DFT results

Task: estimate the PET-MAD-S 1.6 (machine-learned potential) result for BaAl2O4 (barium monoaluminate) in No. 182 (under uniaxial strain of +1.2% in the [0001] direction).
Answer: volume 15.0 Å3/atom
In experiments on unstrained BaAl2O4 (P6322), the volume is 14.88 Å³/atom (diffraction).

Q: What does vdW-DF-C09 give for AgNi3Au3In3 in No. 156?
A: The theoretical band-gap energy is 0.00 eV.